| formula | symmetry | system | measured | theory | remark | result |
|---|---|---|---|---|---|---|
| Cu3Au-type Ir$_{3}$V | - | under 9 GPa | - | HSE12+SOC | without LO-TO splitting | highest optical phonon frequency at Γ 209 cm^-1 |
| TiNbWAl9 | Fmm2 | - | - | PET-OMAD-S (machine-learned potential) | - | Voigt–Reuss–Hill shear modulus 86.58 GPa; E$_{VRH}$ 210.5 GPa; ν$_{H}$ 0.216; longitudinal sound speed in the polycrystalline material 6.812 km s⁻¹; transverse elastic wave velocity in the polycrystal 4.100 km s⁻¹; Debye temperature from elastic constants 544.4 K |
| SnZnAgTi | P4mm | - | - | GGA-PBEsol | - | lowest zone-centre optic mode frequency (negative when imaginary) 57.75 cm^-1 |
| Al$_{4}$InP$_{3}$As$_{2}$ | Imm2 | -2.4% (001) biaxial strain | - | r²SCAN | without LO-TO splitting | highest optical phonon frequency at Γ 460 cm^-1 |
| Re$_{3}$Se$_{4}$Te$_{2}$ | P-3m1 | - | - | r2SCAN+rVV10 | - | ρ 9.198 g/cm³; average distance from each atom to its closest neighbor 2.565 Å; lattice constant a 3.566 Å; unit-cell parameter c 18.52 Å; average nearest-neighbor distance at the 6-coordinate Re site 2.588 Å |
| Be5STe4 | Imm2 | - | - | HSE | - | theoretical smallest valence-to-conduction band gap at the same k-point 2.362 eV |
| Heusler InAu$_{2}$Zr | - | - | - | r²SCAN | doubtful | mean magnitude of the group velocity on the Fermi surface 7.390 10⁵ m/s |
| Si$_{7}$C | Pmm2 | -0.8% uniaxial deformation along [100] | - | GFN1-xTB (tight binding) | - | theoretical VBM–CBM gap 0.00 eV |
| Pt$_{5}$Se$_{6}$Te$_{4}$ | P3m1 | +2.25% uniaxial deformation along [11-20] | - | r2SCAN+D3(BJ) | - | volume 22.2 Å³ per atom |
| InB4PAs4 | I-4 | - | - | GGA-PBEsol | - | formation enthalpy 0.05 eV per atom |
| Al$_{3}$Cu$_{2}$ | P-3m1 | +1% uniaxial deformation along [11-20] | - | r²SCAN | - | volume 14.6 Å³ per atom |
| TaIr2Ga | P4/mmm | - | - | HSE | - | theoretical VBM–CBM gap 0.00 eV |
| bismuth fluoride | Cmcm | - | BiF3 (Fm-3m): volume = 12.09 Å³/atom (295 K, diffraction) | rVV10 | doubtful: two programs disagree under rVV10 | volume 13.9 Å³ per atom |
| HgZnS$_{2}$ | Pmn2$_{1}$ | +0.75% (001) biaxial strain | - | Stillinger-Weber (force field) | without LO-TO splitting | highest optical phonon frequency at Γ 535 cm^-1 |
| Al$_{4}$Ga$_{2}$AsSb$_{5}$ | P3m1 | - | - | PET-OMat-S (machine-learned potential) | - | C$_{44}$ 25.99 GPa; ν$_{H}$ 0.252; Vickers hardness H$_{V}$ from an empirical formula 4.442 GPa; longitudinal sound speed in the polycrystalline material 4.471 km s⁻¹; transverse elastic wave velocity in the polycrystal 2.574 km s⁻¹; Debye temperature from elastic constants 276.9 K |
| Al$_{8}$NiSc$_{2}$ | P4/mmm | - | - | HSE | - | volume 16.5 Å³ per atom |
| In2TeS | Pmn21 | - | - | GGA-PBEsol | - | directional harmonic mean hole mass ⟨1/m$_{h}$*⟩⁻¹ 0.433 m0; Voigt–Reuss–Hill shear modulus 17.57 GPa; E$_{VRH}$ 43.91 GPa; ν$_{H}$ 0.249; longitudinal sound speed in the polycrystalline material 2.985 km s⁻¹ |
| InAu$_{2}$Pd | F-43m | - | - | GGA-PBEsol | - | lowest zone-centre optic mode frequency (negative when imaginary) 97.25 cm^-1 |
| Al$_{2}$Mg$_{2}$Te$_{4}$Se | P-3m1 | - | - | vdW-DF | without LO-TO splitting | highest optical phonon frequency at Γ 387 cm^-1 |
| w-BN | P63mc | -1.5% uniaxial strain along [11-20] | BN (hexagonal (layered), P63/mmc): smallest direct gap = 6.42 eV (film, 300 K, photocurrent excitation spectroscopy) | GW (G₀W₀@PBEsol) | - | theoretical smallest valence-to-conduction band gap at the same k-point 10.32 eV |
| Hg$_{4}$S$_{3}$Te | Amm2 | - | - | PET-MAD-S 1.6 (machine-learned potential) | - | lowest zone-centre optic mode frequency (negative when imaginary) 15.97 cm^-1 |
| LaBa$_{3}$ | Cmmm | using the Ba$_{3}$Sr cell parameters | - | r²SCAN | - | lowest zone-centre optic mode frequency (negative when imaginary) 19.33 cm^-1 |
| In$_{5}$P$_{4}$As | Imm2 | - | - | PET-OMat-S+D3(BJ) (machine-learned potential) | - | lowest zone-centre optic mode frequency (negative when imaginary) 47.38 cm^-1; orientation-averaged phonon thermal conductivity at 300 K 32.07 W/mK; directionally averaged lattice thermal conductivity at 300 K without isotope scattering 32.19 W/mK |
| Zr3Ta3SiAs2 | P-62m | - | - | r²SCAN | - | density of states within about 0.2 eV of the Fermi energy 1.098 states/eV per atom |